{"compound": "MnScCrSe4", "space_group": "P2/m", "method": "r²SCAN", "mass per unit volume [g/cm^3]": 5.19, "E_compound − E_competing phases [meV atom⁻¹]": 106, "cohesive energy [eV atom⁻¹]": 4.16, "electronic DOS g(EF) [per eV per atom]": 0.14}
{"compound": "LaZn2Ga2", "space_group": "I4/mmm", "method": "r²SCAN", "volume [Å^3/atom]": 19.5}
{"compound": "β-MoB2", "space_group": "R-3m", "method": "r²SCAN", "mass per unit volume [g/cm^3]": 7.11, "E_compound − E_competing phases [meV atom⁻¹]": -51, "electronic DOS g(EF) [per eV per atom]": 0.31, "lab value": "density = 7.12 g/cm³ (rhomb)"}
{"compound": "LaTeCl", "space_group": "Pnma", "method": "DD-r2SCANH with spin-orbit coupling", "calculated bandgap [eV]": 1.68}
{"compound": "Sn2Sb12P7", "space_group": "P-3", "system": "wavelength: 633, thickness: 10", "method": "GGA-PBEsol", "mean absorption cross section per unit volume of a small sphere in water at wavelengths from 400 to 700 nm [μm² per μm³]": 8.7, "mean absorption cross section per unit volume of a small sphere in water at wavelengths from 700 to 1350 nm [μm² per μm³]": 2.0, "mean interband contribution to Im ε between 800 and 2500 nm": 88.9}
{"compound": "NaSnS", "space_group": "P-3m1", "method": "HSE", "calculated lowest direct bandgap [eV]": 0.09}
{"compound": "LiBeSb", "space_group": "F-43m", "method": "r2SCAN+rVV10", "mass per unit volume [g/cm^3]": 4.54, "E_compound − E_competing phases [meV atom⁻¹]": -13, "cohesive energy [eV atom⁻¹]": 3.11}
{"compound": "CsVTeO6", "space_group": "C2", "method": "r²SCAN", "formation energy per atom [eV atom⁻¹]": -1.88}
{"compound": "RbGeSiH", "space_group": "Pmn21", "method": "r²SCAN", "calculated Kane energy EP of the lowest direct interband transition [eV]": 0.00, "calculated optical absorption edge minus bandgap [eV]": 0.57}
{"compound": "YbPd2", "space_group": "Fd-3m", "method": "r²SCAN", "remark": "the magnetic order is undecided", "highest magnetic moment on any atom [Bohr magnetons]": 0.24, "μ0M [T]": 0.00, "unsigned degree of spin polarisation at EF [%]": 0.0, "E(lowest non-FM order) − E(FM) [meV per magnetic atom]": -1}
{"compound": "LaCd2SbO6", "space_group": "R3", "method": "HSE", "calculated lowest direct bandgap [eV]": 3.33, "mass per unit volume [g/cm^3]": 7.14}
{"compound": "RbSeO2F", "space_group": "P31", "method": "r²SCAN", "volume [Å^3/atom]": 18.1}
{"compound": "RhBr3", "space_group": "C2/m", "method": "r2SCAN+rVV10", "wavenumber of the lowest optical phonon at the Γ point [cm⁻¹]": 78, "maximum zone-center phonon frequency with LO-TO splitting [cm⁻¹]": 259}
{"compound": "alpha-HgI2", "space_group": "P42/nmc", "method": "r²SCAN", "electronic contribution to the dielectric constant from r2SCAN": 5.69}
{"compound": "NaY(O2)2", "space_group": "Fddd", "method": "HSE", "remark": "without LO-TO splitting", "highest phonon wavenumber at q = 0 (without LO–TO splitting) [cm⁻¹]": 976}
{"compound": "Cs2K2CdP2", "space_group": "R-3m", "system": "element: K", "method": "r2SCAN+rVV10, harmonic", "1D u_rms(K) at 298 K (r2SCAN+rVV10) [angstrom]": 0.191}
{"compound": "CdSeO3", "space_group": "R-3", "method": "the Bethe-Salpeter equation (on r2SCAN's bands)", "lowest singlet exciton binding energy from the Bethe–Salpeter equation [eV]": 0.544, "energy of the first bright exciton relative to the lowest singlet exciton [meV]": 0.000, "total oscillator strength of the lowest bright exciton [per nm³]": 1.14, "singlet–triplet energy gap ΔEST [meV]": 310.6}
{"compound": "HfZr2CdB4", "space_group": "P-6m2", "method": "r²SCAN", "r2SCAN resistivity of a square wire of width 8 nm at room temperature [μΩ-cm]": 28.4}
{"compound": "K2NaAlH6", "space_group": "Fm-3m", "method": "r2SCAN+rVV10", "mass per unit volume [g/cm^3]": 1.74, "E_compound − E_competing phases [meV atom⁻¹]": -38, "cohesive energy [eV atom⁻¹]": 2.43}
{"compound": "SrSnSe2", "space_group": "Cc", "method": "optB86b-vdW", "volume [Å^3/atom]": 29.3}
{"compound": "cubic K2TeBr6", "space_group": "Fm-3m", "method": "r2SCAN+rVV10", "magnetic moment [μB per atom]": 0.00}
{"compound": "LiLaMg2", "space_group": "P4/mmm", "method": "GGA-PBEsol", "formation energy per atom [eV atom⁻¹]": -0.04}
{"compound": "ZrNi4P2", "space_group": "P42/mnm", "method": "r2SCAN+rVV10", "majority-minus-minority spin polarisation of the current [%]": 0.0, "rms Fermi velocity [10⁵ m/s]": 2.47, "minimum directional plasma frequency [eV]": 3.27, "ρλ product [10⁻¹⁶ Ω m²]": 12.0, "best-axis ρλ product [10⁻¹⁶ Ω m²]": 10.7, "ρ0λ along the worst transport axis [10⁻¹⁶ Ω m²]": 12.7}
{"compound": "Cs3Sn2Br9", "space_group": "P3m1", "system": "gap: HSE06, wavelength: 589, thickness: 50", "method": "r2SCAN with independent particles and HSE06's gap, where absorption reaches 1 per μm", "remark": "by direct transitions alone, 0.15 eV above the indirect gap", "E(α = 1 μm⁻¹) [eV]": 1.60}
{"compound": "Li2PtGe", "space_group": "F-43m", "method": "GGA-PBEsol", "square-wire resistivity ρ (w = 8 nm, T = 300 K) [μΩ-cm]": 22.6}
{"compound": "MgRh6P4", "space_group": "P-6m2", "method": "PBEsol with the coupling to phonons", "electronic specific heat coefficient γ [mJ/(mol K²)]": 14.44}
{"compound": "Sc2In", "space_group": "P63/mmc", "method": "r²SCAN", "formation energy per atom [eV atom⁻¹]": -0.48}
{"compound": "V3S", "space_group": "I-42m", "method": "r2SCAN+rVV10", "volume [Å^3/atom]": 12.4, "lab value": "volume = 12.86 Å³/atom (diffraction)"}
{"compound": "Li2ZnGeO4", "space_group": "Pmn21", "method": "r²SCAN", "magnetic moment [μB per atom]": 0.00}
{"compound": "YRu2P2", "space_group": "I4/mmm", "method": "PBEsol, quasi-harmonic to first order", "direction-averaged linear CTE at room temperature from PBEsol [ppm/°C]": 8.7, "average αL (PBEsol, 300–1000 K) [ppm/°C]": 9.4, "thermodynamic Gruneisen parameter γth from PBEsol at room temperature": 1.88, "PBEsol temperature derivative of pressure at constant volume at room temperature [MPa/K]": 4.57}
{"compound": "CaRh6P4", "space_group": "P-6m2", "method": "r²SCAN", "mass per unit volume [g/cm^3]": 8.37, "E_compound − E_competing phases [meV atom⁻¹]": 41, "cohesive energy [eV atom⁻¹]": 5.31, "electronic DOS g(EF) [per eV per atom]": 0.47}
{"compound": "HgCdGeTe4", "space_group": "I-4", "method": "r2SCAN+rVV10", "magnetic moment [μB per atom]": 0.00}